Simulation summary

Tl4SiS4 (Cc), Cd substituting for Tl (site 1 of 4), 1 in 16 | HSE06 | ΔE_sub: 0.89 eV
HgCdSeTe (Cm) | HSE06 | theoretical largest gap near EF: 0.491 eV | theoretical energy gap between occupied and unoccupied states: 0.491 eV
CuNi3 (11-20) surface (R-3m), 6.2 Å film | BEEF-vdW (remark: doubtful: it includes the strain energy of another functional's geometry) | γ_surf: 2.05 J/m^2
Cs2NH5 (010) surface (Cm), 8.8 Å film | TASK | VBM depth below vacuum: 3.15 eV
YRhNiB2C (I-4m2) | MACE-MPA-0 (machine-learned potential) | compression modulus: 178 GPa
Al2Pd (Fm-3m), Pb_{Al} defect, 12.5% Pb | HISS (remark: doubtful) | D(E) averaged from about 0.4 eV below to about 0.4 eV above EF: 0.323 states/eV per atom
GaIn2PAs2 (P1) | HSE06 | theoretical largest gap near EF: 0.903 eV | theoretical energy gap between occupied and unoccupied states: 0.903 eV
SnSi4C3Ge2 (Imm2) | optB88-vdW | theoretical band-gap energy: 0.00 eV
Pb3S2I2 (C2/m) | HISS+SOC | theoretical direct band gap: 1.680 eV | orientationally averaged effective hole mass (harmonic average): 0.341 m_0
Ruddlesden–Popper Ti2Sr3O7, In_{Sr} defect (12-fold site), 1 in 6 | HSE06 | theoretical largest gap near EF: 1.753 eV | theoretical energy gap between occupied and unoccupied states: 0.000 eV; vs observed: undoped Ti2Sr3O7 (I4/mmm): optical gap 3.22 eV (taken as an indirect gap, at an unstated temperature, by photocurrent spectroscopy)
GaInP2 (Cm) | PBEsol+D3(BJ) | theoretical band-gap energy: 1.04 eV; vs observed: Ga0.5In0.5P (alloy, F-43m): band gap 1.9 eV (298 K, direct, random alloy (disordered Ga/In))
Cu5AgPd2 (I4/mmm), neutral V_{Ag} defect, 32-atom cell | r²SCAN+D3(BJ)-ATM | D(E) averaged from about 0.4 eV below to about 0.4 eV above EF: 0.337 states/eV per atom